First-principles data

formula & space group & system & theory & remark & result & experiment \\
\hline
S₂Si & No. 205 & - & PBE+D3(BJ) & - & volume 15.3 Å3/atom & S2Si (I-42d): volume 21.34 Å³/atom (diffraction) \\
HfO₈V₂Zr & No. 6 & - & PBEsol & - & volume 17.3 Å3/atom & - \\
Pb2CdCl6 & I4/mmm & - & r²SCAN & - & formation energy from the elements -1.21 eV/atom & - \\
HfN₃NbZr & No. 164 & - & PBEsol & - & volume 11.2 Å3/atom & - \\
LiSnNO & Pca21 & - & PBE+D3(BJ) & - & formation energy from the elements -0.94 eV/atom & - \\
ScB5N6 & P-62m & on the lattice of AlB5N6 & PBE0 & - & calculated minimum vertical band gap 4.150 eV & - \\
InS & - & sheet & GLLB-SC & - & calculated minimum vertical band gap 3.462 eV & - \\
gray antimony (Sb) & - & (0001) biaxial strain, ε = -1% & PBEsol & doubtful & DOS within ~0.2 eV of E_F 0.113 states/eV per atom & - \\
HgMgO₃Zn & No. 156 & - & PBEsol & - & formation energy from the elements -1.40 eV/atom & - \\
BFeNb & No. 189 & - & PBEsol & doubtful & magnetization M 0.01 μ_B/atom & - \\
Ru & - & (101̄0) biaxial strain, ε = +0.75% & EAM (force field) & - & E_strained − E_unstrained 2.033 meV per atom; average in-plane normal stress (+ tensile, − compressive) 1.969 GPa & - \\
CdCo₄MgO₈ & No. 216 & (110) biaxial strain, ε = -0.75% & CHGNet 0.3.0 (machine-learned potential) & - & volume 10.4 Å3/atom & - \\
Fe₆MnPdPt₂ & No. 99 & [001] axis strained uniaxially by +1% & SevenNet-l3i5 (machine-learned potential) & doubtful: it relaxed to a cell whose proportions differ from the given one's by over 8% & volume 12.7 Å3/atom & - \\
O₆PbRuSr₂ & No. 87 & - & r²SCAN & doubtful: it includes the strain energy of another functional's geometry & formation energy from the elements -2.00 eV/atom & - \\
PbSnS2 & Pmc21 & - & rev-vdW-DF2 & - & calculated density 6.372 g/cm³; average distance from each atom to its closest neighbor 2.675 Å; a 4.105 Å; length of lattice vector b 4.288 Å; unit cell dimension c 11.55 Å; closest interatomic contact involving lead 2.827 Å & PbSnS2 (teallite, Pnma): density 6.57 g/cm³ (calculated from X-ray cell) \\
CMoTi & No. 156 & - & PBEsol & - & volume 12.3 Å3/atom & - \\
SrTiO3 & Amm2 & +1.6% uniaxial strain along [100] & PBEsol & - & a 3.955 Å; length of lattice vector b 5.492 Å; unit cell dimension c 5.493 Å; calculated density 5.107 g/cm³; average distance from each atom to its closest neighbor 2.084 Å; average transverse strain -0.415 % & unstrained SrTiO3 (Pm-3m): density 5.13 g/cm³ (synthetic) \\
Al₂B₃GaN₆ & No. 8 & [010] axis strained uniaxially by +1.5% & SevenNet-l3i5+D3(BJ) (machine-learned potential) & - & volume 8.9 Å3/atom & - \\
LuTe₂Tl & No. 166 & - & PBEsol & - & minimum optical phonon frequency ω_min at the Γ point (imaginary modes negative) 46.66 1/cm & - \\
Ga₃In₂P₅ & No. 160 & - & PBEsol & - & volume 22.2 Å3/atom & - \\
Y4PdGe8 & Pmm2 & at 5 GPa & PBEsol & - & a 3.901 Å; length of lattice vector b 3.984 Å; unit cell dimension c 15.91 Å; calculated density 7.006 g/cm³; average distance from each atom to its closest neighbor 2.658 Å; average Y-site bond length (first coordination sphere) 3.042 Å & - \\
HgTe₂Zn & No. 115 & (110) biaxial strain, ε = +3% & Stillinger-Weber (force field) & - & minimum optical phonon frequency ω_min at the Γ point (imaginary modes negative) 62.02 1/cm & - \\
SSe₃SiSn & No. 156 & - & r2SCAN+D3(BJ) & - & hole conductivity effective mass (directional harmonic mean) 0.524 m_0 & - \\
tetragonal CsI₃Pb & - & (001) biaxial strain, ε = -4.5% & PBEsol & - & volume 43.7 Å3/atom & unstrained CsI3Pb (Pnma): volume 47.46 Å³/atom (295 K, diffraction) \\
Lu₂NbO₈V & No. 82 & constrained to the Ce₂NbVO₈ lattice & PBEsol & - & average distance from each atom to its closest neighbor 1.907 Å; average distance from the Lu site to its 8 nearest neighbors 2.405 Å & - \\
Ti4B3C & Pm & +1.6% biaxial strain in the (001) plane & optB88-vdW & - & DOS within ~0.2 eV of E_F 0.486 states/eV per atom & - \\
Hg₄Se₃Te & No. 156 & constrained to the Cd₄Se₃Te lattice & Stillinger-Weber (force field) & - & bulk elastic modulus 49 GPa & - \\
CrNbS4 & Cmmm & -1.5% biaxial strain in the (001) plane & PBEsol & - & DOS within ~0.2 eV of E_F 0.511 states/eV per atom; spin polarization P close to the Fermi level 21.79 %; largest on-site spin moment 2.218 μ_B; E_strained − E_unstrained 5.301 meV per atom; average in-plane normal stress (+ tensile, − compressive) -3.008 GPa & - \\
Cu₂Sc & No. 139 & - & LDA & - & DOS within ~0.2 eV of E_F 0.393 states/eV per atom; average Fermi velocity 4.972 10⁵ m/s & - \\
SeTe₂Zn₃ & No. 156 & - & HSE06 & - & calculated minimum vertical band gap 1.663 eV & - \\
HfO₈W₂Zr & No. 21 & - & PBEsol & doubtful & DOS within ~0.4 eV of E_F 0.402 states/eV per atom & - \\
As2Te3 & C2/m & +1.6% uniaxial strain along [100] & PBE+D3(BJ) & - & minimum optical phonon frequency ω_min at the Γ point (imaginary modes negative) 46.57 1/cm & - \\